Simulation summary

When CaCu2AsSb (P3m1, trigonal) is calculated with hybrid DFT (HSE06), the calculated bandgap is 0.00 eV.
We ran PBEsol0 on FeSi2 (Cmce) and found that its calculated minimum direct band gap is 2.448 eV. When FeSi2 (Cmce) is measured, the smallest direct gap is 0.89 eV (beta-FeSi2, single crystal, 80 K, photoconductivity).
When RbTaBr6 (R-3m, rhombohedral) is calculated with DFT (PBEsol) (remark: without LO-TO splitting), the highest Γ-point phonon frequency is 228 cm-1.
When BeCdSnSiP4 (I-4, tetragonal) is calculated with hybrid DFT (HSE06), the calculated minimum direct band gap is 2.135 eV.
When Sr2Ag2PSb (P-6m2, hexagonal) ((10-10) biaxial strain, ε = +4.5%) is calculated with BEEF-vdW, the density of states within about 0.2 eV of the Fermi energy is 0.053 states/eV per atom.
When Ca5Pt4 (C2/m, monoclinic) (+2.25% biaxial strain in (001), no Poisson relaxation) is calculated with DFT (LDA) (remark: doubtful: the k-mesh, or the interpolation on it, may be too coarse), the density of states within about 0.2 eV of the Fermi energy is 0.290 states/eV per atom.
When TiFe3Al2 (P4/mmm, tetragonal) is calculated with PET-OMat-S (machine-learned potential), the volume is 12.3 Å³ per atom.
When MoAu4 (C2/m) (+2% biaxial strain in the (010) plane, other dimensions held) is calculated with DFT (r2SCAN), the total magnetic moment per atom is 0.00 Bohr magnetons per atom.
We ran HSE12s on ZnAl2B6 (P63/mmc, hexagonal) and found that its calculated bandgap is 0.00 eV.
We ran WC on FePt2Ag (P4/mmm, tetragonal) and found that its density of states within about 0.2 eV of the Fermi energy is 0.661 states/eV per atom, its average Fermi velocity is 5.118 10⁵ m/s, its spin polarization near the Fermi level is -31.11 % and its largest local magnetic moment (spin contribution) is 2.930 μ_B.
When Ca2LaInS4 (Imma, orthorhombic) (Imma-type order, 62% pairs of dissimilar atoms) is calculated with vdW-DF-C09 (remark: doubtful: it includes the strain energy of another functional's geometry), the formation enthalpy is -1.96 eV/atom.
We ran DFT (PBEsol) on Mn2FePtCo2 (P4mm, tetragonal) and found that its formation enthalpy is -0.03 eV/atom.
When monoclinic indium germanate (under +3% shear between [001] and [010]) is calculated with DFT (PBEsol), the reciprocal of the direction-averaged inverse hole effective mass is 1.198 m_e, the energy relative to the unstrained structure is 2.280 meV/atom and the τ is 1.860 GPa.
We ran HSE06+D3 on Mg2Ga2S5 (P-3m1, trigonal) (+2% biaxial strain in (0001), no Poisson relaxation) and found that its ⟨dNN⟩ is 2.354 Å, its shortest Mg–neighbor distance in the first coordination shell is 2.534 Å and its longest Mg–neighbour distance in the first coordination sphere is 2.635 Å.
We ran MN12-L on RbHg4Bi3 (P4/mmm, tetragonal) (remark: doubtful) and found that its density of states within about 0.2 eV of the Fermi energy is 0.480 states/eV per atom.
When C2HCl5 (Pnma, orthorhombic) (pressurized to 1.5 GPa) is calculated with HSE06+D3(BJ), the effective mass of electrons is 2.21 m_e.
When YLuH2O2S2 (Pm, monoclinic) is calculated with DFT (r2SCAN), the reciprocal of the direction-averaged inverse hole effective mass is 1.006 m_e.
When Ca2Cu2Cr2TeS5 (Pm, monoclinic) is calculated with HSEsol, the total magnetic moment per atom is 0.50 Bohr magnetons per atom.
When TiTaCr2N4 (Pmm2, orthorhombic) (pressurized to 4.5 GPa) is calculated with DFT (r2SCAN) (remark: doubtful: two programs disagree under PBEsol), the imaginary part of the refractive index at 589 nm is 2.503 and the imaginary part of the refractive index at 193 nm is 1.608.
We ran SCAN on Tl2NiH4 (I4/mmm, tetragonal) (remark: doubtful: it includes the strain energy of another functional's geometry) and found that its formation enthalpy is 0.24 eV/atom.
When InScN2 (P-3m1, trigonal) is calculated with PET-OMat-S (machine-learned potential), the min. optical phonon freq. at Γ (imag. as negative) is 108.1 cm-1.
When Rh2O3(II)-type iron(III) oxide ((100) biaxial strain, ε = -1.5%) is calculated with rigid-ion Morse (force field), the energy relative to the unstrained structure is 6.033 meV/atom and the average in-plane stress (tensile positive) is -7.075 GPa.
When WGa12 (Im-3, cubic) is calculated with DFT (r2SCAN) (remark: doubtful), the formation enthalpy is 0.00 eV/atom.
We ran SCAN on C4H8N2O3 (P21, monoclinic) and found that its effective mass of electrons is 2.54 m_e.